DFT results

We ran PBE on ordered Hf₀.₂₅Ti₀.₇₅Si₀.₇₅Ge₀.₂₅ in Pm and found that its lattice constant a is 5.110 Å, its lattice constant b is 3.709 Å, its lattice constant c is 6.688 Å, its density is 6.275 g/cm³, its mean distance to the nearest neighbour is 2.539 Å and its β of the conventional cell is 90.50 °.
We ran PET-OMat-S (machine-learned potential) on In₄ScBAs₅N in P3m1 and found that its formation energy is -0.08 eV per atom.
We ran GFN1-xTB (tight binding) on wurtzite BP (+3% uniaxial strain along [11-20]) and found that its volume is 12.2 Å³ per atom. Experiment gives unstrained BP (F-43m) a volume of 11.77 Å³/atom (diffraction).
We ran PET-OMat-S (machine-learned potential) on SnWO₅ in Cc (-2% uniaxial strain along [010]) and found that its volume is 12.5 Å³ per atom.